Simulation summary

According to GGA-PBEsol, BeO (P42/mnm) (+1.2% biaxial strain in the (100) plane) has a calculated E<sub>g</sub> (direct) of 6.922 eV. In experiments on unstrained BeO (wurtzite, P63mc), the band gap is 10.6 eV. According to DSH+SOC, PbCdSn2Se4 (C2/m) (+3% biaxial strain in the (010) plane) has a calculated E<sub>g</sub> (direct) of 0.781 eV.